Na₃Zn [Fm3̄m]
functional: HSE06
DOS within ~0.2 eV of E_F: 0.381 states/eV per atom
average Fermi velocity: 9.334 10⁵ m/s

Ba₂Ag₄InPb₃ [P4̄m2]
functional: HSE06
remark: without LO-TO splitting
highest Γ-point phonon frequency: 129 1/cm

CsReCl₆ [R3̄m], pressurized to 1 GPa
functional: r²SCAN
average volume per atom: 29.0 A^3/atom

Pb₅SO₈ [P2₁/c], (001) in-plane biaxial strain of -2%
functional: GGA-PBEsol
average volume per atom: 17.3 A^3/atom
experiment: unstrained Pb5SO8 (P21/c): volume = 17.52 Å³/atom (diffraction)

NOIF₄ [I4cm], pressurized to 1 GPa
functional: HSE06+D3
average volume per atom: 15.6 A^3/atom

Ti₁₂CO₃N₂ [Cmm2]
functional: HSE03
calculated band-gap energy: 0.00 eV

PbCdSn₂SeS₃ [Cm]
functional: HSE06
calculated E_g (direct): 1.033 eV

NaBaTeF [P4/nmm]
functional: RS-DDH
calculated E_g (direct): 3.968 eV